Simulation summary

SevenNet-0 (machine-learned potential) predicts that Zn2Cd5Se2Te5 in #160 has a volume of 32.5 Å³/atom.
mBEEF predicts that Ru2CuAl in P4/mmm has a volume of 12.7 Å³/atom.
PET-OMat-S (machine-learned potential) predicts that AgPt2 in #139 has a volume of 16.2 Å³/atom.
DFT-PBEsol predicts that Mn2CoFe3 in #12 (biaxially strained by +1.6% in the (001) plane) (remark: doubtful) has a volume of 10.6 Å³/atom.
DFT-r2SCAN predicts that ordered GaP0.4As0.2Sb0.4 in #119 has a volume of 24.0 Å³/atom.
DFT-r2SCAN gives SnZnCdSe4 in #82 a volume of 27.5 Å³/atom.
r2SCAN+D3(BJ) predicts that ReW2S3Se3 in #8 has a volume of 19.2 Å³/atom.
DFT-PBEsol predicts that HfSeTe in #24 has a volume of 34.2 Å³/atom.
Stillinger-Weber (force field) predicts that ordered Cd0.375Zn0.625S0.5Se0.5 in #156 has a volume of 23.0 Å³/atom.
SCAN gives Al2ZnB6 in #191 a volume of 8.6 Å³/atom.
DFT-r2SCAN predicts that MoVP2 in #194 has a volume of 13.8 Å³/atom.
MACE-MPA-0+D3(BJ) (machine-learned potential) gives ZnAl2SnN4 in Pm a volume of 12.1 Å³/atom.
SevenNet-l3i5 (machine-learned potential) gives CuTi2 in #227 a volume of 15.6 Å³/atom.
Experiment gives unstrained TiO2 (P42/mnm) a volume of 10.38 Å³/atom (diffraction). rigid-ion Morse (force field) gives TiO2(B) in #12 (+0.5% uniaxial strain parallel to [100]) (remark: doubtful: it relaxed to a cell whose proportions differ from the given one's by over 8%) a volume of 12.3 Å³/atom.
DFT-r2SCAN gives CuYSrS2Se in #63 a volume of 23.1 Å³/atom.
DFT-PBEsol gives Al2CoIr2MnZr2 in #115 (remark: doubtful) a volume of 14.7 Å³/atom.